hexagonal TiRuC in No. 189; BLYP; calculated band gap 0.00 eV
orthorhombic ordered Cu3Sn0.5Ge0.5 in No. 25, under uniaxial strain of -0.8% in the [010] direction; PBE; density of states within about 0.2 eV of the Fermi energy 0.279 states/eV per atom; strain-induced change in total energy 0.235 meV/atom; uniaxial stress (tension positive) -0.542 GPa
GeSi2 in Cm, at 4 GPa; PBE; maximum first-shell bond length around silicon 2.401 Å; volume change -4.441 %
HfZrNb2N4 in Pmm2, -1% biaxial strain in the (001) plane; optB88-vdW; density of states within about 0.2 eV of the Fermi energy 0.433 states/eV per atom
PbSi2Ge3 in C2221; PBE; average volume per atom 25.1 Å3/atom
rhombohedral SiC in No. 166; PBE; wavenumber of the lowest-lying optical phonon at the Brillouin zone centre (negative if imaginary) 206.7 cm-1
cubic SrSnO3; PET-OMat-S (machine-learned potential); average volume per atom 13.9 Å3/atom [lab value: SrSnO3 (Pnma): volume 13.07 Å³/atom (diffraction)]
Si5Ge3 in P-43m, -1.2% biaxial strain in the (111) plane; PBE; average volume per atom 21.1 Å3/atom
monoclinic Cd2NiTa2O8 in No. 15; PBE+U; length of lattice vector a 19.51 Å; unit cell dimension b 6.223 Å; lattice parameter c 5.382 Å; conventional unit-cell parameter β 91.50 degrees
orthorhombic HfZr2VO8 in No. 21; MACE-MPA-0 (machine-learned potential) (remark: without LO-TO splitting); ω_max(Γ) 732 cm-1
rhombohedral ordered Hf0.6Ti0.4N in No. 166, -1.5% (0001) biaxial strain; PBEsol; length of lattice vector a 3.061 Å; lattice parameter c 38.32 Å; theoretical density 11.23 g/cm³; average nearest-neighbor distance 2.171 Å; min. N–1NN distance 2.121 Å; maximum first-shell bond length around nitrogen 2.222 Å
NaCl-type CeO, -0.5% (111) biaxial strain; PBEsol; length of lattice vector a 4.906 Å; theoretical density 8.784 g/cm³; average nearest-neighbor distance 2.453 Å; min. O–1NN distance 2.453 Å; maximum first-shell bond length around oxygen 2.453 Å; ε_⊥ (normal to the (111) plane) 0.508 % [lab value: unstrained CeO (Fm-3m): a = 5.089 Å (powder), density 7.9 g/cm³]